Computed values

Calculations on CaRhGa in P4/nmm with DFT-HSE06 yield a density of states within about 0.2 eV of the Fermi level of 0.193 states/eV per atom, a shear modulus (Hill average) of 37.80 GPa, a Young's modulus (Hill average) of 92.51 GPa, an elastic constant C11 of 131.4 GPa, an elastic constant C12 of 47.97 GPa and an elastic constant C13 of 26.52 GPa.

Calculations on Ba2Au in I4/mmm with DFT-HSE06 yield a volume of 42.6 Å³/atom.

With DFT-HSE06, we obtain for rhombohedral La₂GaCoO₆ in R3̄ (same cell size and shape as La₂InGaO₆) a lowest optical phonon at the zone centre (negative if imaginary) of -630.7 cm⁻¹.

Measurements on Hf2S (P63/mmc) find a = 3.374, c = 11.788 Å (hexagonal) and a density of 11 g/cm³ (x-ray). Calculations on hexagonal Hf₂S in P6₃/mmc with DFT-r2SCAN yield a lattice constant a of 3.375 Å, a lattice constant c of 11.71 Å, a density of 11.18 g/cm³ and a mean distance to the nearest neighbour of 2.621 Å.

With DFT-r2SCAN, we obtain for tetragonal Al₄ZnGa in P4/mmm a formation energy of 0.04 eV/atom.

When unstrained Cu2O (Pn-3m) is measured, the volume is 12.97 Å³/atom (diffraction). With DFT-r2SCAN, we obtain for cubic Cu₂O in Pn3̄m (ε_biax = -1.5% in the (111) plane) a volume of 12.8 Å³/atom.

Calculations on monoclinic Sr₆Ag₃Al₂Sn in C2 with DFT-HSE06 (remark: doubtful: it relaxed to a cell whose proportions differ from the given one's by over 8%) yield a computed band gap of 0.00 eV.

Calculations on cubic NbCo₂Cu in Fm3̄m with DFT-PBEsol yield a density of states within about 0.2 eV of the Fermi level of 0.379 states/eV per atom and a mean Fermi velocity of 3.481 10⁵ m/s.